| Crystal | Symmetry | System | Method | Result | experiment |
|---|---|---|---|---|---|
| thortveitite (Sc2Si2O7) | C2/m | -2% (001) biaxial strain | PBEsol | lattice constant a 6.357 Å; lattice constant b 8.332 Å; lattice constant c 4.786 Å; density 3.456 g/cm³; mean distance to the nearest neighbour 1.708 Å; shortest distance from Sc to its first shell of neighbours 2.054 Å | Sc2Si2O7 (C2/m): a = 6.505, b = 8.501, c = 4.68 Å (295 K, powder X-ray diffraction, on the paper's own axes); unstrained Sc2Si2O7 (thortveitite, C2/m): density 3.3 g/cm³ |
| LiCrMn3O8 | R3m | - | PBE+U | lattice constant a 5.825 Å; lattice constant c 14.59 Å | - |
| CaTiB4C4 | P4/m | -2% (001) biaxial strain | PBEsol | lattice constant a 5.176 Å; lattice constant c 3.260 Å; density 3.408 g/cm³; mean distance to the nearest neighbour 1.685 Å; shortest distance from C to its first shell of neighbours 1.473 Å; longest distance from C to its first shell of neighbours 1.589 Å | - |
| Ti4CN | I-4m2 | +1% (001) biaxial strain | PBEsol | lattice constant a 4.199 Å; lattice constant c 8.752 Å; density 4.681 g/cm³; mean distance to the nearest neighbour 2.048 Å; shortest distance from Ti to its first shell of neighbours 2.036 Å; longest distance from Ti to its first shell of neighbours 2.105 Å | - |